Measurements on unstrained TaS2 (6R, R-3m) find a = 3.335, c = 35.85 Å. Measurements on unstrained TaS2 (hexagonal, P63/mmc) find a density of 6.86 g/cm³. Within r²SCAN+D3(BJ), TaS$_{2}$ (tantalum sulfide) (R$\bar{3}$m, no. 166) ([11$\bar{2}$0] axis strained uniaxially by +2.4%) is found to have a unit-cell edge length c of 35.72 Å, a crystal density of 6.851 g/cm^3, an average nearest-neighbor distance of 2.463 Å, a smallest first-neighbour distance of sulfur of 2.463 Å, a largest S–ligand distance in the first coordination shell of 2.475 Å and a mean transverse strain ε$_{trans}$ of -0.484 %.
Within DFT (PBEsol), Fe$_{14}$CoIn intermetallic (Cmmm, no. 65) is found to have a magnetic moment per atom of 2.12 μB/atom.
CaLaRu$_{4}$Ge$_{4}$ (calcium lanthanum ruthenium germanide) (P4/mmm, no. 123) was studied in rev-vdW-DF2 (remark: doubtful: it includes the strain energy of another functional's geometry), where its formation enthalpy equals -0.56 eV per atom.
TiTa2C (Cmmm) was studied in MACE-MPA-0 (machine-learned potential), where its lowest ω$_{opt}$(Γ) (< 0 if imaginary) equals 94.02 cm-1.
Within v2-sregTM, Zr$_{4}$NiGa intermetallic (P4/mcc, no. 124) (under 6 GPa pressure) is found to have an optical reflectance for 589 nm light of 60.80 %, a 589 nm refractive index of 2.543, an extinction coefficient k at 589 nm of 3.660, a 193 nm refractive index of 1.481 and an extinction coefficient k at 193 nm of 2.264.
Nb$_{2}$FeIr$_{3}$ intermetallic (Cmmm, no. 65) was studied in r2SCAN meta-GGA, where its longitudinal wave speed c$_{L}$ in a polycrystal equals 5.348 km s⁻¹, its polycrystalline shear wave velocity equals 2.894 km s⁻¹ and its θ$_{D}$^el equals 390.8 K.
BaV$_{2}$SnO$_{6}$ (barium vanadium tin oxide) (P4/mmm, no. 123) was studied in PBEsol+DMFT, where its long-time d-shell moment in the paramagnet (maximum over sites) equals 0.436 μB, its maximum instantaneous local moment of a d shell equals 1.594 μB and its quasiparticle mass enhancement equals 1.664.
Os$_{2}$Fe$_{4}$GaSn intermetallic (Amm2, no. 38) ((010) plane strained biaxially by -1.2%) was studied in MACE-MPA-0 (machine-learned potential), where its energy difference ΔE with respect to the unstrained lattice equals 3.041 meV atom⁻¹ and its mean in-plane normal stress in the tension-positive convention equals -3.015 GPa.
C2H5N3S3 (Cc) was studied in GW (G₀W₀@PBEsol), where its calculated min. direct gap equals 3.578 eV.
Ba$_{3}$Ga$_{4}$Sn$_{2}$ intermetallic (C2/m, no. 12) was studied in SevenNet-l3i5 (machine-learned potential), where its formation enthalpy equals -0.56 eV per atom.
Experimentally, C10H6N2O4 (P-1) at ambient pressure has a volume of 10.78 Å³/atom (diffraction). Within rVV10, C$_{10}$H$_{6}$N$_{2}$O$_{4}$ (P$\bar{1}$, no. 2) (under 4.5 GPa pressure) (remark: doubtful: the cell isn't fully relaxed) is found to have an atomic volume of 8.4 Å³/atom.
Within SevenNet-0 (machine-learned potential), InGaAlSb3 (Cm) (-1.5% uniaxial strain along [001]) is found to have a lowest ω$_{opt}$(Γ) (< 0 if imaginary) of 48.93 cm-1.